Calculated properties

1. BaCaO6Ti2 [P4/mmm, no. 123], +1% strain along [110], no Poisson relaxation: r2SCAN average nearest-neighbor distance ⟨dNN⟩ 2.111 Å, d_min(Ba–first shell) 2.779 Å, d_max from Ba to its first coordination shell 2.861 Å
2. CoSe [P63/mmc]: LDA (remark: doubtful) mean Fermi speed 3.287 10⁵ m/s
3. STeW, nanosheet: PBE unit-cell parameter a 3.366 Å, average nearest-neighbor distance ⟨dNN⟩ 2.538 Å, distance between the outermost atomic planes 3.393 Å, d_min(W–first shell) 2.443 Å, d_max from W to its first coordination shell 2.727 Å
4. YAlO3 [Pnma], -2% uniaxial strain along [001]: PBEsol unit-cell parameter a 5.362 Å, length of lattice vector b 7.409 Å, c-axis lattice parameter 5.059 Å, theoretical density 5.416 g cm⁻³, average nearest-neighbor distance ⟨dNN⟩ 1.962 Å, d_min(Y–first shell) 2.225 Å; vs observed: YAlO3 (perovskite, Pnma): a = 3.68 Å (cubic or pseudocubic cell, on the paper's own axes); unstrained YAlO3 (Pnma): density 5.37 g/cm³ (298 K, Ce-activated)
5. AlAs5In6N2 [Cm, no. 8]: r2SCAN theoretical density 5.689 g cm⁻³, average nearest-neighbor distance ⟨dNN⟩ 2.353 Å, unit-cell parameter a 17.43 Å, length of lattice vector b 4.047 Å, c-axis lattice parameter 9.905 Å, conventional-cell β 110.8 deg
6. Ir5Pt3Si4 [P3m1, no. 156], same cell size and shape as Pt3Ni5Si4: r2SCAN density of states within about 0.4 eV of the Fermi energy 0.376 states/eV per atom
7. Nb2Cu [P4/mmm]: PBEsol average volume per atom 17.5 Å³ per atom
8. InGa2AlS6 [Cm]: SevenNet-0 (machine-learned potential) (remark: doubtful: it relaxed to a cell whose proportions differ from the given one's by over 8%) bulk elastic modulus 17 GPa
9. AsPZn3 [Cmme, no. 67]: PBEsol density of states within about 0.2 eV of the Fermi energy 0.198 states/eV per atom
10. Nb3O8Ru [R-3, no. 148]: AM05 (remark: doubtful: it includes the strain energy of another functional's geometry) heat of formation -2.02 eV atom⁻¹
11. Ge4S2SeTe, nanosheet: PBEsol conduction-band effective mass 0.18 m_e
12. GaN2Sc [P3m1, no. 156]: PET-OMat-S (machine-learned potential) average volume per atom 13.2 Å³ per atom
13. ReSe4V [P-6m2, no. 187], at 1.5 GPa: LDA net spin moment 0.00 Bohr magnetons per atom
14. B2 PtAl [Pm-3m], +0.75% biaxial strain in the (001) plane: PBE min. optical phonon freq. at Γ (imag. as negative) 205.6 cm⁻¹
15. Hf3SnO8 [Amm2], +3.6% biaxial strain in the (001) plane: PET-MAD-S 1.6+D3(BJ) (machine-learned potential) average volume per atom 11.8 Å³ per atom
16. Ge6Si5Sn [C2, no. 5]: AM05 heat of formation 0.04 eV atom⁻¹
17. CuInSSe [R3m]: LDA (remark: doubtful: it includes the strain energy of another functional's geometry) heat of formation -0.35 eV atom⁻¹
18. CdZnIn4O8 [F-43m]: r2SCAN (remark: doubtful) directionally averaged hole effective mass (harmonic mean) 2.813 m_e
19. F2OTi [P4/mmm, no. 123]: LDA (remark: doubtful) conduction-band effective mass 1.28 m_e
20. Na2IrO3 [C2/m], +1.5% uniaxial strain along [100]: PBE unit-cell parameter a 5.623 Å, length of lattice vector b 9.519 Å, c-axis lattice parameter 5.629 Å, theoretical density 6.702 g cm⁻³, average nearest-neighbor distance ⟨dNN⟩ 2.143 Å, d_min(Ir–first shell) 2.057 Å; vs observed: Na2IrO3 (C2/m): a = 5.43, b = 9.4, c = 5.61 Å (single crystal, single-crystal XRD, on the paper's own axes)
21. HfLaNO2 [Pmma, no. 51], at 6 GPa: r2SCAN conduction-band effective mass 0.54 m_e
22. CoNiSi4 [P4/mmm], +1.5% biaxial strain in the (001) plane: WC density of states within about 0.2 eV of the Fermi energy 0.194 states/eV per atom
23. S2Zr, nanosheet, same cell size and shape as ZrSe2: rSCAN calculated electronic band gap 1.14 eV
24. V [Im-3m]: PBEsol bulk elastic modulus 196 GPa; vs observed: bulk modulus 155 GPa (bcc)
25. Al3N8Ta3 [Pm, no. 6], biaxially strained by +1.5% in the (001) plane: MACE-MPA-0 (machine-learned potential) average volume per atom 13.5 Å³ per atom
26. BiPb [P-6m2, no. 187]: PBE density of states within about 0.2 eV of the Fermi energy 0.587 states/eV per atom, mean Fermi speed 10.91 10⁵ m/s, relative total energy (C2/m phase taken as zero) -46.72 meV atom⁻¹
27. Br3Ti, nanosheet, in-plane εxx = εyy = +1.5%: MS2 electron affinity χ 4.72 eV
28. petedunnite (CaZnSi2O6) [C2/c], +2.25% shear strain between [100] and [010]: PBE0@PBE calculated electronic band gap 7.13 eV
29. Al3As2Sb [P2/m, no. 10]: r2SCAN theoretical density 4.872 g cm⁻³, average nearest-neighbor distance ⟨dNN⟩ 2.667 Å, unit-cell parameter a 6.616 Å, length of lattice vector b 3.794 Å, c-axis lattice parameter 9.575 Å, conventional-cell β 90.02 deg
30. Ge2V2Te5 [P-3m1]: rVV10 (remark: without LO-TO splitting) ω_max(Γ) 177 cm⁻¹
31. CdO, nanosheet: SCAN calculated minimum direct band gap 2.149 eV
32. GaAlN2 [C2]: PBEsol calculated electronic band gap 2.18 eV